MoO3 (space group Pm) was studied in HSE06 hybrid DFT, where its calculated bandgap equals 0.7 eV. In the lab, MoO3 (Pnma) shows a band gap of 2.9 eV. Within HSE06 hybrid DFT, ZrPaBaRbO6 (space group P4/nmm) is found to have a calculated bandgap of 4.5 eV. Within DD-RSH-CAM with spin-orbit coupling, La2TaSbO8 (space group P2) is found to have a calculated bandgap of 6.5 eV. Within HSE06 hybrid DFT, the cesium platinum arsenide Cs2PtAs2 (space group P21/c) is found to have a calculated bandgap of 0.6 eV. the lanthanum nickel phosphide LaNi2P2 (space group I4/mmm) was studied in r2SCAN meta-GGA, where its calculated bandgap equals 0.0 eV. Measurements on it find a band gap of 0 eV (a metal, no gap). Within HSE06 hybrid DFT, the actinium sulfide Ac2S3 (space group Ia-3) (no spin) is found to have a calculated bandgap of 3.8 eV. SbOF (space group P21/m) was studied in DFT (PBE), where its calculated bandgap equals 3.1 eV. Within HSE06 hybrid DFT, RbLiAg3Cl5 (space group P1) is found to have a calculated bandgap of 3.3 eV. the cadmium tin fluoride CdSnF6 (space group R-3) was studied in r2SCAN0, where its calculated bandgap equals 7.6 eV. the strontium aluminum telluride SrAl2Te4 (space group I422) was studied in HSE06 hybrid DFT, where its calculated bandgap equals 2.2 eV. the rubidium sodium selenide RbNaSe (space group P63/mmc) was studied in HSE06 hybrid DFT, where its calculated bandgap equals 2.8 eV. Within HSE06 hybrid DFT, the rubidium zinc indium phosphide RbZnIn2P3 (space group P42/mmc) is found to have a calculated bandgap of 1.1 eV. Within HSE06 hybrid DFT, the cesium tin bromide CsSnBr3 (space group Pna21) is found to have a calculated bandgap of 1.2 eV. Within HSE06 hybrid DFT, rhombohedral perovskite AlLaO3 is found to have a calculated bandgap of 5.3 eV. Measurements on it find a band gap of 5.6 eV (perovskite). Within r2SCAN+rVV10, the barium ytterbium iodide Ba2YbI6 (space group P-62m) is found to have a calculated bandgap of 0.2 eV. Within HSE06 hybrid DFT, As2I4 (space group P-1) is found to have a calculated bandgap of 2.3 eV. the potassium oxide KO2 (space group Immm) was studied in r2SCAN+rVV10, where its calculated bandgap equals 0.0 eV. the cesium thallium fluoride CsTl4F5 (space group C2/m) was studied in HSE06 hybrid DFT, where its calculated bandgap equals 3.4 eV. the lithium lutetium copper arsenide Li7Lu3Cu2As6 (space group P31m) was studied in HSE06 hybrid DFT, where its calculated bandgap equals 0.5 eV. Within HSE06 hybrid DFT, the cesium lutetium oxide Cs3LuO3 (space group C2/m) is found to have a calculated bandgap of 3.8 eV. Na2SeO4 (space group Fd-3m) was studied in HSE06 hybrid DFT, where its calculated bandgap equals 5.3 eV. Within r2SCAN+rVV10, Bi2Cd3I12 (space group P622) is found to have a calculated bandgap of 3.1 eV. the calcium cadmium sulfide Ca2CdS3 (space group Immm) was studied in HSE06 hybrid DFT, where its calculated bandgap equals 3.4 eV. Within r2SCAN meta-GGA, AlSiP3 (space group Pnma) is found to have a calculated bandgap of 0.3 eV.